First-principles data

MgLa2ZrO6 (space group R-3), on the lattice of MgLa2TiO6
functional: DFT-LDA
calculated E_g^dir: 4.673 eV

rhombohedral MgCN2 (space group R-3m)
functional: r2SCAN meta-GGA
unit-cell edge length a: 3.256 Å
cell parameter along the c axis: 14.13 Å
density ρ: 2.471 g cm⁻³
mean nearest-neighbour (NN) spacing: 1.467 Å
min. N–1NN distance: 1.226 Å
d_max from N to its first coordination shell: 1.226 Å
experiment: a = 3.273, c = 14.128 Å (powder X-ray diffraction)

Cu2ZnHfS4 (space group I-42m), +1.6% biaxial strain in the (001) plane, other dimensions held
functional: PBEsol+U
E_strain: 5.071 meV atom⁻¹
average in-plane stress (tensile positive): 2.660 GPa

monoclinic Ga3Al3InP4Sb3 (space group Cm)
functional: vdW-DF-C09
average electron effective mass: 0.32 m_0